Calculated properties

Compound  Space group  System  Functional  Remark  Result  expt.
cubic CuBe₂B  Fm3̄m  -  r²SCANh  -  E_form 0.3 eV per atom  -
monoclinic MgSiO₂(OH)₂  Pm  -  HSE  -  theoretical Eg (direct) 7.02 eV  -
cubic Lu₃PS₃  Pm3̄m  -  PBEsol, at 300 K with vibrations  -  finite-temperature volume V at 300 K (DFT-PBEsol, vibrations included) 21.98 Å³/atom  -
cubic Zr₂Rh  Fd3̄m  -  r²SCAN  -  net magnetization 0.0 μ_B/atom  -
monoclinic hafnium(IV) selenite (Hf(SeO₃)₂)  P2₁/c  -  r²SCAN+rVV10  -  D_calc 5.25 g/cc; energy of cohesion 5.09 eV per atom  -
hexagonal HgTaS₂  P6̄m2  -  r²SCAN+rVV10  -  net magnetization 0.0 μ_B/atom  -
tetragonal Na₄SrSI₄  I4/mmm  -  r²SCAN  -  D_calc 3.74 g/cc; E_hull (compound itself excluded from the hull) 48 meV/atom; energy of cohesion 3.04 eV per atom  -
hexagonal GdAl₂  P6/mmm  -  GGA-PBE  -  largest site-resolved magnetic moment 7.08 μ_B; magnetic polarization J 0.00 T; absolute value of the spin polarization at EF 0.0 %; ferromagnetic stabilization energy relative to the lowest competing magnetic order -14 meV per magnetic atom  GdAl2 (Fd-3m): saturation moment per atom = 2.37 μB (printed per Gd atom)
triclinic AgAu₃O₄  P1̄  -  HSE  -  theoretical energy gap 1.3 eV  -
orthorhombic Fe₂O₂(CO₃)  Cmm2  -  GGA-PBE  -  volume 19 Å³/atom  -
monoclinic cobalt(IV) fluoride (CoF₄)  P2₁/c  -  r²SCAN+U  -  theoretical Eg (direct) 1.19 eV  -
rhombohedral NaPrMn₂O₆  R32  -  a study of an altermagnet's splitting in HSE06 (with r²SCAN's k-mesh correction)  from a coarse k-mesh  mean AM spin splitting at the HSE06 level 0.036 eV  -
rhombohedral BiI3  R-3  -  HSE  -  theoretical energy gap 3.1 eV  optical gap = 1.67 eV (rhombohedral R-3, single crystal)
orthorhombic Sr₂CoCrO₅  Pmc2₁  -  r²SCAN+U  -  theoretical energy gap 1.5 eV  -
orthorhombic UTaN₂  Pnma  -  r²SCAN  -  elastic shear modulus 130 GPa; E 332 GPa  -
orthorhombic monobromosilane (SiH₃Br)  Cmc2₁  -  HSE  -  theoretical energy gap 6.0 eV  -
hexagonal ScNi₂Si  P6₃/mmc  -  r²SCAN  -  E_form -0.8 eV per atom  -
rhombohedral ScZr₇Co₁₆In₈  R3m  -  r²SCAN  the magnetic order is undecided  net magnetization 0.0 μ_B/atom  -
rhombohedral CoC₄N₃  R3̄c  -  r²SCAN  -  theoretical Eg (direct) 1.51 eV  -
monoclinic Cs₂PdF₄  C2/m  -  r²SCAN+rVV10  -  K0 25 GPa  -
trigonal calcium carbonate (CaCO₃)  P321  -  GGA-PBE  -  D_calc 2.61 g/cc; E_hull (compound itself excluded from the hull) 7 meV/atom; energy of cohesion 6.10 eV per atom  CaCO3 (R-3c): cohesive energy = 2849.3 kJ/mol (298 K, standard enthalpy of atomisation); CaCO3 (calcite, R-3c): density = 2.71 g/cm³ (298 K)
rhombohedral NBrCl₄  R3m  -  optB86b-vdW  -  theoretical energy gap 1.6 eV  -
BaMgHgAs2  P3m1  no spin  r²SCAN+rVV10  -  D_calc 6.32 g/cc; energy of cohesion 3.05 eV per atom; DOS at EF 0.003 per eV per atom  -
tetragonal Ti₂Pt₂In  P4₂/mnm  -  r²SCAN  -  D_calc 11.67 g/cc; E_hull (compound itself excluded from the hull) -29 meV/atom; energy of cohesion 5.50 eV per atom; DOS at EF 0.61 per eV per atom  -